{"compound": "Cl3 Na1 V1", "space_group": "P6₃/mmc, hexagonal", "method": "HSE06", "remark": "not the ground state", "volume [Å³/atom]": 25.0}
{"compound": "Ca1 Cs1 Rb1 Se4 Th1", "space_group": "P2/m, monoclinic", "method": "r2SCAN", "mean electronic relative permittivity": 4.573, "long-wavelength refractive index (mean over directions)": 2.139}
{"compound": "NiS", "space_group": "Fm-3m", "method": "HSE06", "remark": "doubtful: a missing or small moment may come from starting with too little spin, or none", "density of states within about 0.4 eV of the Fermi level [states/eV per atom]": 0.498, "highest zone-centre vibration of the computed cell [cm⁻¹]": 300.4}
{"compound": "Ti2VGe2Si4", "space_group": "C222", "method": "rVV10", "density of states within about 0.2 eV of the Fermi level [states/eV per atom]": 0.375}
{"compound": "NaP3", "space_group": "I4/mcm", "method": "r2SCAN", "theoretical band gap [eV]": 0.65}
{"compound": "Be1 Br3 Cs1", "space_group": "Cmc2₁, orthorhombic", "method": "PBEsol", "volume [Å³/atom]": 32.8}
{"compound": "Ba1 C2 Fe2", "space_group": "I4/mmm, tetragonal", "method": "AM05", "remark": "without LO-TO splitting", "top optical phonon [cm-1]": 625}
{"compound": "Ba2SrCaCu", "space_group": "P4/mmm", "method": "r2SCAN+SOC", "volume [Å³/atom]": 48.3}
{"compound": "Co1 Cu1 Ni2", "space_group": "P4/mmm, tetragonal", "system": "lattice fixed to that of CoPt₂Cu", "method": "HSE12s", "theoretical band gap [eV]": 0.00}
{"compound": "ordered W₀.₇₅Mo₀.₂₅", "space_group": "Pmm2, orthorhombic", "method": "HSE06", "energy of formation [eV/atom]": 0.14}
{"compound": "Al1 Rh2 W1", "space_group": "P4/mmm, tetragonal", "method": "PET-OMAD-S (machine-learned potential)", "shear modulus (Hill average) [GPa]": 129.0, "Young's modulus (Hill average) [GPa]": 327.9, "elastic constant C11 [GPa]": 434.0, "elastic constant C12 [GPa]": 118.3, "elastic constant C13 [GPa]": 175.4, "elastic constant C33 [GPa]": 338.6}
{"compound": "Hf5TiMo2Ga4", "space_group": "Cm", "method": "r2SCAN", "density [g/cm³]": 11.01, "mean distance to the nearest neighbour [Å]": 2.796, "lattice constant a [Å]": 8.948, "lattice constant b [Å]": 7.061, "lattice constant c [Å]": 7.100, "β of the conventional cell [°]": 108.4}
{"compound": "TiSnPt2S7Te", "space_group": "Cm", "method": "PBEsol", "volume [Å³/atom]": 21.2}
{"compound": "Mg3 O7 Zn4", "space_group": "R3m, rhombohedral", "system": "(0001) in-plane biaxial strain of +1%", "method": "r2SCAN", "static permittivity": 7.6}
{"compound": "GaAlN2", "space_group": "Pmmn", "system": "+1.5% shear strain between [010] and [001]", "method": "PET-OMAD-S (machine-learned potential)", "energy relative to the unstrained cell [meV/atom]": 1.481, "shear stress [GPa]": 3.577}
{"compound": "N6 Sc1 Y5", "space_group": "C2/m, monoclinic", "method": "PET-MAD-S 1.6 (machine-learned potential)", "remark": "without LO-TO splitting", "top optical phonon [cm-1]": 576}
{"compound": "Pd1 Zn3", "space_group": "I4/mmm, tetragonal", "method": "optB86b-vdW", "density of states within about 0.2 eV of the Fermi level [states/eV per atom]": 0.211, "mean Fermi velocity [10⁵ m/s]": 10.29}
{"compound": "YRh2GeAs", "space_group": "I4mm", "method": "r2SCAN", "density of states within about 0.2 eV of the Fermi level [states/eV per atom]": 0.553}
{"compound": "V4Ni", "space_group": "C2/m", "system": "+3% biaxial strain in the (001) plane, other dimensions held", "method": "MEAM (force field)", "remark": "without LO-TO splitting", "top optical phonon [cm-1]": 272}
{"compound": "Nb3Au2", "space_group": "I4/mmm", "system": "+1.2% biaxial strain in the (001) plane", "method": "r2SCAN", "density of states within about 0.2 eV of the Fermi level [states/eV per atom]": 0.642, "energy relative to the unstrained cell [meV/atom]": 4.542, "mean in-plane stress, positive in tension [GPa]": 3.315}
{"compound": "As3 Bi1 Cd2 Pb2", "space_group": "C2, monoclinic", "method": "PBEsol", "lowest optical phonon at the zone centre (negative if imaginary) [cm⁻¹]": 26.53}
{"compound": "Cu4 Se4 Ti1", "space_group": "I-42m, tetragonal", "system": "lattice fixed to that of Cu₄TiS₄", "experiment": "Cu4 Se4 Ti1 (cubic, sulvanite-related 2x2x2 superstructure, F-43c): band gap 1.15 eV (film, spectroscopic ellipsometry)", "method": "HSE06", "theoretical band gap [eV]": 2.04}
{"compound": "Au1 Cu4 Hf1", "space_group": "F-43m, cubic", "system": "pressurized to 4 GPa", "method": "r2SCAN", "lattice constant a [Å]": 6.839, "density [g/cm³]": 13.08, "mean distance to the nearest neighbour [Å]": 2.554, "shortest distance from Hf to its first shell of neighbours [Å]": 2.836, "longest distance from Hf to its first shell of neighbours [Å]": 2.961, "change in volume [%]": -2.173}
{"compound": "Sc3LiAl2", "space_group": "P4/mmm", "method": "vdW-DF3-opt1", "lowest optical phonon at the zone centre (negative if imaginary) [cm⁻¹]": 108.1}